V3O5 (P21/c): calculated and measured properties

Volume. Calculations give 11.22 Å³/atom with r²SCAN+U. In the lab it is 10.41 Å³/atom (diffraction).